Calculated properties

famatinite Cu3SbS4 (I-42m) (+1.6% uniaxial strain along [110]) was studied in DFT-PBEsol, where its calculated band gap equals 0.0 eV. In the lab, unstrained Cu3SbS4 (famatinite, I-42m) shows a band gap of 0.74 eV (298 K).
C2HgN2O2 (Cmce) was studied in DFT (LDA), where its calculated band gap equals 3.5 eV. Experimentally, it has an optical gap of 4.4 eV (optical measurement).
Within DFT-HSE06, hexagonal RhPdAs (P-62m) is found to have a calculated band gap of 0.0 eV.
Within DFT-PBEsol, tetragonal PtNi2CuGa4 (P4mm) is found to have a calculated band gap of 0.0 eV.
Within DFT-HSE06, rhombohedral Y3ScO6 (R-3) ((10-10) plane strained biaxially by +0.75%) is found to have a calculated band gap of 6.1 eV.
trigonal ordered HfSe1.75Te0.25 (P3m1) was studied in HSE06+D3(BJ), where its calculated band gap equals 0.0 eV.
Within DFT-HSE06, orthorhombic Zr2Sc4FeAs2 (Amm2) is found to have a calculated band gap of 0.0 eV.
Within DFT-HSE06, BaPdBi2 (Cmcm) is found to have a calculated band gap of 0.0 eV.
tetragonal LaFeSi3 (I4mm) (uniaxial strain ∥ [110]: -4.5%, transverse dimensions constant) was studied in optB88-vdW, where its calculated band gap equals 0.0 eV.
Within DFT-PBEsol, rhombohedral PdCoSi4 (R-3m) is found to have a calculated band gap of 0.0 eV.
Within DFT-HSE06, stannite Cu2HgSiTe4 (I-42m) (uniaxially strained by -1% along [100]) is found to have a calculated band gap of 0.9 eV.
Within PBEsol+DMFT, monoclinic PdHF6 (C2/m) ((001) plane strained biaxially by +0.75%) is found to have a calculated band gap of 0.0 eV.
Within HSE06+D3(BJ), monoclinic C12H8AgN5S3 (C2) (remark: doubtful) is found to have a calculated band gap of 0.3 eV.
rhombohedral Y5Ti3N8 (R-3m) (C2/m atomic arrangement with 50% mixed pairs) was studied in r2SCAN+SOC, where its calculated band gap equals 0.0 eV.
Within DFT-HSE06, monoclinic Cu2SiS3 (Cc) (at 5 GPa) is found to have a calculated band gap of 2.7 eV. When Cu2SiS3 (Cc) at ambient pressure is measured, the band gap is 2.56 eV (powder).
Within HSE03, trigonal TiWMn4 (P-3m1) is found to have a calculated band gap of 0.0 eV.
Within DFT (LDA), tetragonal Ti3FeRh2 (P4/mmm) is found to have a calculated band gap of 0.0 eV.
monoclinic Cd2Pb2Sb3P (C2) was studied in DFT-PBEsol, where its calculated band gap equals 0.0 eV.
Within DFT-r2SCAN, V6TeSe (P3) (at 12 GPa) is found to have a calculated band gap of 0.0 eV.
CuInW2O8 (C2/c) was studied in PBEsol+DMFT, where its calculated band gap equals 3.1 eV.
monoclinic YSc4AlN6 (P2/m) was studied in DFT-r2SCAN, where its calculated band gap equals 0.6 eV.
Pb7SSe5Te (R3m) (+3% uniaxial strain along [0001]) was studied in DFT-HSE06, where its calculated band gap equals 0.6 eV.
rhombohedral Ge5Si2 (R3m) (1.5 GPa) was studied in DFT-PBEsol, where its calculated band gap equals 0.3 eV.
trigonal Sn2TeSe6 (P-31m) was studied in HSE06+D3(BJ), where its calculated band gap equals 0.8 eV.